formula; symmetry; case; theory; result; experiment
CrNi3; I4/mmm; at 6 GPa; BLYP; "DOS within ~0.2 eV of E_F 0.901 states/eV per atom; average Fermi velocity 2.612 10⁵ m/s; spin polarisation of the electronic states near the Fermi level 38.14 %; maximum site-projected spin moment 1.291 Bohr magnetons"; -
Ti3VSi4; Pm; -; r2SCAN+rVV10; theoretical band gap E_g 0.00 eV; -
hcp Ir; P63/mmc; -; DFT-LDA; cell volume per atom 13.9 Å³/atom; Ir (Fm-3m): volume 14.15 Å³/atom (diffraction)
zinc-blende NbN; F-43m; -; DFT (PBE); "isotropic aggregate V_P 6.361 km/s; v_t (polycrystal) 2.086 km/s; elastic Debye temperature θ_D 296.7 K"; NbN (hexagonal epsilon-NbN, P63/mmc): longitudinal speed of sound 8.77 km/s (ceramic, 300 K, ultrasonic interferometry), transverse speed of sound 4.91 km/s (ceramic, 300 K, ultrasonic interferometry), Debye temperature 738 K (ceramic, 300 K, from elastic constants, ultrasonic interferometry)
ordered PbS0.5Se0.5; P4/mmm; -; DFT-LDA; cell volume per atom 25.8 Å³/atom; -
Cu2Al2Se3Te; C2; +1.6% uniaxial strain along [100]; DFT (PBE); "a-axis lattice constant 12.91 Å; b 5.718 Å; unit-cell parameter c 5.756 Å; D_calc 4.761 g cm⁻³; mean nearest-neighbour distance 2.465 Å; shortest Al–neighbor distance in the first coordination shell 2.444 Å"; -
cubic molybdenum monocarbide; -; at 3 GPa; DFT (PBEsol); "DOS within ~0.2 eV of E_F 0.614 states/eV per atom; average Fermi velocity 5.997 10⁵ m/s; VRH shear modulus G 175.1 GPa; VRH-averaged elastic modulus E 453.9 GPa; C11 757.3 GPa; C12 178.5 GPa"; -
In2BP3; P3m1; -; MS2; theoretical band gap E_g 0.18 eV; -